Simulation summary

Task: estimate the PBEsol+D3(BJ)-ATM result for In2PN in P-4m2.
Answer: computed energy gap 0.00 eV

Q: What does PW91 give for CoFe₄Pd in Pm?
A: The electronic DOS in a window of about ±0.2 eV centered on the Fermi energy is 0.858 states/eV per atom, the spin polarisation in the vicinity of the Fermi level is -32.12 % and the max. atomic spin moment ms is 2.673 μB.

Task: estimate the PBEsol result for C₃Pb₂Ti in P3m1.
Answer: electronic DOS in a window of about ±0.2 eV centered on the Fermi energy 0.556 states/eV per atom

Q: What does PW91 give for a sheet of WTiMoS6?
A: The computed minimum direct band gap is 0.318 eV.

Q: What does vdW-DF-C09 give for AsB₂N in C2/m (-3% biaxial strain in the (001) plane, other dimensions held)?
A: The computed energy gap is 0.00 eV.

Q: What does PBE0 give for PtSe₄Zr in P2/m?
A: The computed energy gap is 0.97 eV.

Q: What does PET-MAD-S 1.6 (machine-learned potential) give for HfN₅TiZr₃ in Cm?
A: The K0 is 213 GPa.

Q: What does MACE-MPA-0 (machine-learned potential) give for Cd₂SSe in P3m1?
A: The cell volume per atom is 28.2 Å3/atom.

Task: estimate the PBEsol result for Au₃Sn in I4/mmm.
Answer: cell volume per atom 18.5 Å3/atom

Task: estimate the r²SCAN result for MoReS₄ in P6̄m2 (remark: doubtful: it includes the strain energy of another functional's geometry).
Answer: formation enthalpy -0.67 eV/atom

Q: What does PBE+D3(BJ) give for cubic BP (-1% uniaxial strain along [111])?
A: The energy relative to the unstrained structure is 1.578 meV atom⁻¹ and the σ_uniaxial (tensile > 0) is -4.329 GPa.

Measurements on unstrained NiSi (Pnma) find a volume of 12.15 Å³/atom (diffraction).
Q: What does PBEsol give for MnP-type NiSi in Pnma (+1.6% biaxial strain in the (001) plane)?
A: The cell volume per atom is 12.0 Å3/atom.

Q: What does r²SCAN give for rhombohedral perovskite AlLaO₃ (+3% biaxial strain in the (0001) plane, other dimensions held)?
A: The electron band mass is 1.03 m_0.

Q: What does r²SCAN give for CdHgSeTe in P3m1?
A: The K0 is 44 GPa.

Task: estimate the r²SCAN result for Tl2Y2S3O in Pm.
Answer: average Tl-site bond length (first coordination sphere) 3.113 Å

Task: estimate the MACE-MPA-0 (machine-learned potential) result for Ba₂O₆PSb in Fm3̄m.
Answer: cell volume per atom 13.8 Å3/atom

Task: estimate the PBEsol result for MgTa2O6 in P42/mnm.
Answer: electron band mass 1.66 m_0

Q: What does PBEsol give for Co₂IrRh in Cm?
A: The smallest first-neighbour distance of rhodium is 2.528 Å and the maximum distance from Rh to its first-shell neighbors is 2.624 Å.

Q: What does MACE-MPA-0 (machine-learned potential) give for MnFe2Ni9 in Cmmm (remark: without LO-TO splitting)?
A: The top zone-centre optical mode is 274 1/cm.

Q: What does LDA give for Mg3Zn2O5 in R-3m (+3% uniaxial strain along [0001], other dimensions held)?
A: The harmonic mean of the directional hole effective masses is 1.150 m_0.

As measured, ClKO4 (Pnma) at ambient pressure has a band gap of 6.0 eV (approximate value).
Q: What does HSE06@PBE give for ClKO₄ in F4̄3m (at 4.5 GPa)?
A: The computed energy gap is 7.37 eV.

Task: estimate the PBE result for BiO₇SbY₂ in Imma (+5.4% shear strain between [001] and [010]).
Answer: energy relative to the unstrained structure 11.32 meV atom⁻¹ and tangential stress 4.714 GPa

In experiments on CdIn2S4 (Fd-3m), the volume is 22.48 Å³/atom (diffraction).
Task: estimate the PET-OMat-S (machine-learned potential) result for CdIn2S4 in Fmm2.
Answer: cell volume per atom 26.8 Å3/atom

Task: estimate the SevenNet-l3i5 (machine-learned potential) result for Ge₂NbO₆Zr in P4/mmm.
Answer: lowest zone-centre optic mode frequency (negative when imaginary) -270.2 1/cm